Simulation summary

formula; symmetry; method; remark; volume [Å³/atom]; measured
Ag3AuRh2Zn6; #107; GGA-PBEsol; -; 14.5; -
AlCo2Cu2GaTi2; #115; GGA-PBEsol; -; 12.6; -
AlGa5P6Si6; #8; r2SCAN+D4; -; 20.0; -
BLiMgN2; #119; SevenNet-0 (machine-learned potential); -; 12.9; -
gamma′-Fe3NPt; -; TM; -; 11.2; -
As6BrCa4ClO24Pb6; #147; r²SCAN; -; 15.5; -
AsB4Ge4P3Si4; #81; PET-OMat-S (machine-learned potential); -; 16.5; -
LiCu2AgO4; Pmm2; OFR2; -; 11.2; -
Cu2MgSSiTe3; #8; HSE; -; 25.4; -
CaAs; P-62m; GGA-PBEsol; -; 25.7; volume = 26.39 Å³/atom (diffraction)
Ti4Ir3; P-1; MACE-MPA-0 (machine-learned potential); doubtful; 15.1; -
Hf2Nb2SSe3Te4; #1; rVV10; -; 26.6; -